Ge1 Hf2 O8 Sn1 [Immm, orthorhombic] was studied in r²SCAN, where its atomic volume equals 12 Å³/atom.

Within GGA-PBEsol, Ti [Fm-3m] (+3% biaxial strain in the (110) plane) is found to have an atomic volume of 17 Å³/atom. Experiment gives unstrained Ti (P63/mmc) a volume of 17.66 Å³/atom (diffraction).